Compound	Symmetry	System	Theory	Remark	Result	experiment
Sc-Co-Sn compound ScCoSn	No. 69	(1 1 0) face, 4.6 Å film	PBEsol	-	work function φ 3.8 eV	-
rock-salt InSe	Fm-3m	-	PBEsol	-	average DOS within approximately ±0.4 eV of the Fermi level 0.470 states/eV per atom	-
ordered Mg₁.₅Zn₀.₅SO	No. 65	-	PBEsol	-	ρ 3.547 g/cm^3; mean distance to the closest neighbouring atom 2.239 Å; cell length a 7.003 Å; unit-cell edge length b 9.130 Å; c-axis lattice parameter 3.433 Å; average bond length from O to its 6 closest atoms 2.403 Å	-
cubic strontium titanium trioxide	No. 221	-	LDA	-	cell volume per atom 11 A^3/atom	volume = 11.91 Å³/atom (diffraction)
chalcopyrite copper aluminium disulphide	-	(1 1 0) face, 5.7 Å film	PW91+U	-	calculated direct band gap 1.727 eV	bulk CuAlS2 (chalcopyrite, I-42d): band gap = 3.5 eV
gallium aluminum oxide GaAlO₃	No. 155	-	PBEsol	-	cell volume per atom 9 A^3/atom	-
HfZrC2	Pmmn	(010) surface, 9.3 Å film	PBE	doubtful: it includes the strain energy of another functional's geometry	surface formation energy 1.7 J m⁻²	-
ordered In₀.₇₅Al₀.₂₅Sb₀.₇₅As₀.₂₅	No. 47	Cd-for-In substitution (site 2 of 2), 16.7% Cd	PBEsol	-	average DOS within approximately ±0.4 eV of the Fermi level 0.515 states/eV per atom	-